Sb-121 Moessbauer spectrometry of monoclinic Ca2LaSbO6 (space group Pc) was studied in DFT (r2SCAN), where its δIS (Sb, rel. to InSb) equals 8.23 mm/s, its signed quadrupole coupling constant (QCC) of Sb equals 1.07 mm/s, its Sb-site Vzz equals -2.43 ×10²¹ V/m² and its asymmetry parameter η of the Sb EFG tensor equals 0.63.

CaLa4Mg2 (space group R-3m) was studied in DFT (r2SCAN), where its mean atomic volume equals 34.8 Å³ per atom.

monoclinic magnesium manganese tungsten oxide (MgMn2WO6) (space group P21/c) was studied in hybrid DFT (HSE06), where its calculated E_gap equals 3.39 eV.

Within r2SCAN+rVV10, Bi5Al3Cl12 (space group R-3c) is found to have a mean atomic volume of 29.7 Å³ per atom. In the lab, it shows a volume of 30.56 Å³/atom (diffraction).